Simulation summary

compound & symmetry & case & expt. & functional & remark & ionization energy [eV] \\
\hline
HfSnO4 & C2/m & (110) surface, 11.3 Å film & - & r2SCAN+rVV10 & - & 7.59 \\
hexagonal Na₃Bi(101̄0) & No. 194 & 4.7 Å film & - & LAK & - & 2.77 \\
monoclinic AgCu₂Al₃O₆(100) & No. 12 & 19.4 Å film & - & PBE+D3 & doubtful & 5.31 \\
CdMgSSe & R3m & (11-20) surface, 6.2 Å film & - & LDA & - & 5.98 \\
trigonal ordered Hg₀.₅Zn₀.₅Te(112̄0) & No. 156 & 4.4 Å film & - & PBEsol & - & 5.44 \\
monoclinic ordered Ge₀.₅Si₀.₅O₂(010) & No. 14 & 6.5 Å film & - & HSE06@PBE & - & 9.88 \\
trigonal BiSbTe(112̄0) & No. 156 & 6.6 Å film & - & PBE & - & 4.19 \\
C & Fd-3m & (111) surface, 16.4 Å film, hydrogen-capped & - & HSE06 & - & 4.10 \\
rhombohedral ordered Sn₀.₂₅Si₀.₂₅Ge₀.₅(112̄0) & No. 160 & 4.1 Å film, hydrogen-capped & - & PBE & - & 4.93 \\
orthorhombic ordered GeS₀.₅Se₀.₅ & No. 26 & two-dimensional crystal, 2 layers & GeS0.5Se0.5 (alloy, Pnma): ionisation energy 5.6 eV (XPS) & SCAN & doubtful & 4.78 \\
monoclinic WTeS & No. 12 & two-dimensional crystal, 2 layers & - & RPBE & - & 4.42 \\
α-SnO & - & two-dimensional crystal, 1 layer & SnO (P4/nmm): ionisation energy 4.65 eV (film, p-type, measured in air, photoelectron spectroscopy in air) & PBE+D3 & - & 5.41 \\
CaPbF4 & P21/m & (010) surface, 3.8 Å film & - & HSE06@PBE & - & 8.08 \\
beta-GaN(110) & - & 4.8 Å film & GaN (P63mc): ionisation energy 7.5 eV (p-type; sum of electron affinity and band gap) & PBE0@PBE & - & 6.83 \\
CdZnTe2 & R3m & (11-20) surface, 6.8 Å film & - & PBE & - & 5.28 \\
CdBe4S3Se2 & R3m & (11-20) surface, 3.6 Å film & - & PBEsol & - & 6.46 \\
B2NP & P3m1 & (11-20) surface, 8.7 Å film & - & WC & - & 4.74 \\
beta-Lu₂Si₂O₇(110) & - & 15.9 Å film & - & PBE & - & 6.60 \\
In₄Se₂TeS & - & two-dimensional crystal & - & HSE06 & doubtful & 6.25 \\
hexagonal MgS(101̄0) & No. 186 & 3.5 Å film & - & HSE06@PBE & - & 5.45 \\
monoclinic ordered Sb₂Se₁.₅Te₁.₅ & No. 6 & two-dimensional crystal, 2 layers & - & PBEsol+D3 & doubtful & 5.07 \\
rhombohedral ordered Mg₀.₅Zn₀.₅Te(112̄0) & No. 160 & 6.6 Å film & - & PBE & - & 5.34 \\
PdSeS & Pca21 & (100) surface, 8.5 Å film & - & HSE03 & doubtful: the step to a band edge, which was taken from another method's bands, may not hold here & 5.37 \\
wurtzite SiGe & P63mc & (11-20) surface, 3.9 Å film, hydrogen-capped & - & HSE06@PBE & - & 5.95 \\